Within DFT-LDA, ordered Mg₀.₈Zn₀.₂O [Immm, orthorhombic] (remark: doubtful: it includes the strain energy of another functional's geometry) is found to have a ΔH_f of -2.60 eV/atom.
TaNbP2 [Pc] was studied in PET-OMat-S (machine-learned potential), where its ΔH_f equals -0.95 eV/atom.
Within PBE+D4, LaO [Fm-3m] (remark: doubtful: it includes the strain energy of another functional's geometry) is found to have a ΔH_f of -3.01 eV/atom.
Within RPBE, Ba₂Pb₂Zr₃NbO₁₂ [I4mm, tetragonal] (remark: doubtful: it includes the strain energy of another functional's geometry) is found to have a ΔH_f of -2.64 eV/atom.
Within PET-OMat-S (machine-learned potential), a 2D form of ordered NbS₁.₅Te₀.₅ [Pmn2₁, orthorhombic] (1 layer) (remark: doubtful: it includes the strain energy of another functional's geometry) is found to have a ΔH_f of -0.88 eV/atom.
Within SevenNet-0 (machine-learned potential), PtNiCuAl₂ [P3m1, trigonal] is found to have a ΔH_f of -0.58 eV/atom.
Within AM05, CsRbKScH₆ [F4̄3m, cubic] (remark: doubtful: it includes the strain energy of another functional's geometry) is found to have a ΔH_f of -0.24 eV/atom.
Within r2SCAN meta-GGA, TiTaMo₂Si₈ [C222, orthorhombic] is found to have a ΔH_f of -0.42 eV/atom.
ordered Ta₀.₄Nb₀.₆N [C2, monoclinic] was studied in DFT (PBE), where its ΔH_f equals -1.17 eV/atom.
FeCoB [Fmmm, orthorhombic] was studied in DFT-LDA (remark: doubtful: it includes the strain energy of another functional's geometry), where its ΔH_f equals -0.39 eV/atom.
BaCd₂P₂ [P3̄m1, trigonal] was studied in r2SCAN meta-GGA, where its ΔH_f equals -0.74 eV/atom.
Within PET-MAD-S 1.6 (machine-learned potential), La₃ThZn₂ [Fmm2, orthorhombic] (remark: doubtful: it relaxed to a cell whose proportions differ from the given one's by over 8%) is found to have a ΔH_f of -0.20 eV/atom.
KVSe₂ [C2/c, monoclinic] was studied in DFT (PBEsol), where its ΔH_f equals -0.87 eV/atom.
alpha-MoB was studied in DFT (PBEsol), where its ΔH_f equals -0.57 eV/atom. In experiments on MoB (I41/amd), the formation enthalpy is -103.9 kJ/mol (powder, 298 K).
A 2D form of Pt₂SSeTe₂ [P3m1, trigonal] (1 layer) was studied in PBE+D3(BJ), where its ΔH_f equals -0.23 eV/atom.
Rh2O3 [R-3c] was studied in r2SCAN+D3(BJ), where its ΔH_f equals -0.89 eV/atom. As measured, Rh2O3 (phase not stated) has a formation enthalpy of -91.5 kcal/mol (298 K).
B11 ZrAg was studied in DFT-LDA (remark: doubtful: it includes the strain energy of another functional's geometry), where its ΔH_f equals -0.16 eV/atom.
SnSi₂CGe₂ [Imm2, orthorhombic] was studied in DFT-LDA, where its ΔH_f equals 0.19 eV/atom.
ordered Cd₀.₅Hg₀.₅S [P3m1, trigonal] was studied in MACE-MPA-0 (machine-learned potential), where its ΔH_f equals -0.39 eV/atom.
Within PET-OMat-S (machine-learned potential), Sn₂PtSe₆ [R3̄, rhombohedral] (remark: doubtful: it includes the strain energy of another functional's geometry) is found to have a ΔH_f of -0.37 eV/atom.
A 2D form of ordered W₀.₅Mo₀.₅Te₂ [Pmn2₁, orthorhombic] (1 layer) was studied in DFT (PBE) (remark: doubtful: it includes the strain energy of another functional's geometry), where its ΔH_f equals -0.13 eV/atom.
anatase HfO2 [I41/amd] was studied in r2SCAN meta-GGA (remark: doubtful: it includes the strain energy of another functional's geometry), where its ΔH_f equals -3.89 eV/atom. Measurements on HfO2 (P21/c) find a formation enthalpy of -1117 kJ/mol, or -3.859 eV/atom (298 K).
Ba₂CdAs₂ [Cmc2₁, orthorhombic] was studied in DFT (PBEsol), where its ΔH_f equals -0.97 eV/atom.
A 2D form of SnGeSb₄Te₈ [Cm, monoclinic] (1 layer) was studied in r2SCAN+rVV10 (remark: doubtful: it includes the strain energy of another functional's geometry), where its ΔH_f equals -0.07 eV/atom.